{"compound": "PbSi5Ge6", "space_group": "Cm", "method": "LDA", "remark": "doubtful: it includes the strain energy of another functional's geometry", "ΔEf [eV atom⁻¹]": 0.10}
{"compound": "Hf2Zr2CN3", "space_group": "R3m", "system": "O_N (next to 3 Hf and 3 Zr), 1 in 12", "method": "PBE", "substitutional energy [eV]": -1.28}
{"compound": "ordered PtS0.8Se1.2", "space_group": "P1", "system": "neutral Va_Pt (site 4 of 5), 30-atom cell, from the pure elements", "method": "MS2", "remark": "doubtful: it includes the strain energy of another functional's geometry", "defect formation energy [eV]": 3.03}
{"compound": "PtAuSn8", "space_group": "C222", "method": "PBE", "ΔEf [eV atom⁻¹]": -0.17}
{"compound": "Zr2Ni", "space_group": "I4/mcm", "system": "(1 0 1) surface, 8.0 Å film", "method": "PBEsol", "mean nearest-neighbour distance [Å]": 2.587, "slab thickness between the outermost nuclei [Å]": 6.564, "shortest interatomic distance d_min [Å]": 2.524}
{"compound": "Ti", "system": "(11-20)-oriented film, about 7 Å thick, with Al for the outermost Ti", "method": "PBE", "electronic density of states near the Fermi level (within about 0.2 eV) [states/eV per atom]": 0.912}
{"compound": "Ge3Si", "space_group": "R3m", "system": "Al substituting for Ge (next to 4 Ge), 1 in 21", "method": "r²SCAN", "calculated largest spacing between adjacent energy levels near the Fermi level [eV]": 0.540, "calculated energy gap between occupied and unoccupied states [eV]": 0.000}
{"compound": "cubic Na2S", "system": "(1 1 1) surface, 7.5 Å film", "method": "PBE+D3", "remark": "doubtful: it includes the strain energy of another functional's geometry", "specific surface energy [J/m²]": 0.45}
{"compound": "r-BN", "space_group": "R3m", "system": "isolated sheet, 1 layer", "method": "LDA", "calculated direct gap Eg,dir [eV]": 4.615, "observed": "BN (hexagonal (h-BN), P63/mmc): smallest direct gap = 6.45 eV (film, doped, 300 K, photocurrent excitation spectroscopy)"}
{"compound": "TaAs", "space_group": "I41md", "system": "(1 1 0) surface, 6.1 Å film", "method": "PET-OMat-S (machine-learned potential)", "specific surface energy [J/m²]": 1.78}
{"compound": "Al3Ga2P5", "space_group": "I-4m2", "method": "GFN1-xTB (tight binding)", "volume per atom [Å^3/atom]": 21.8}
{"compound": "ZrMo2", "space_group": "I41/amd", "system": "Nb substituting for Zr, under -0.8% of biaxial strain in the (001) plane, 1 in 8", "method": "r²SCAN", "electronic density of states near the Fermi level (within about 0.4 eV) [states/eV per atom]": 0.564}